Simulation summary

Calculations on kesterite-type Cu2ZnSnSe4 (under 1.5 GPa pressure) with r²SCAN yield a V/N of 22.6 A^3/atom. In experiments on Cu2ZnSnSe4 (I-42m) at ambient pressure, the volume is 22.93 Å³/atom (diffraction).

With vdW-DF-cx, we obtain for Al5PSb4 (I-4) a V/N of 27.7 A^3/atom.

With optB88-vdW, we obtain for Ca2AgCd (P4/mmm) a V/N of 26.4 A^3/atom.

Calculations on SiW (P4/nmm) with LDA yield a V/N of 13.7 A^3/atom.

Calculations on GeSiO4 (Cmmm) (-2% biaxial strain in the (001) plane) with rigid-ion Morse (force field) yield a V/N of 8.7 A^3/atom.

Calculations on FrRb2Ag3As2 (R-3m) with B1WC yield a V/N of 30.1 A^3/atom.

Calculations on IBrCl2 (Cm) with LDA yield a V/N of 30.4 A^3/atom.

Calculations on LuSbO2 (C2/m) with r2SCAN+D3(BJ)-ATM yield a V/N of 16.6 A^3/atom.

With PET-MAD-S 1.6+D3(BJ) (machine-learned potential), we obtain for AsSeCl (C2/m) a V/N of 24.6 A^3/atom.

With BLYP, we obtain for GaAlPSb (Pmm2) a V/N of 26.8 A^3/atom.

With PBEsol, we obtain for Zn6S5Se (P3m1) a V/N of 19.7 A^3/atom.

Calculations on YHfAg (P21/m) with HSEsol yield a V/N of 22.9 A^3/atom.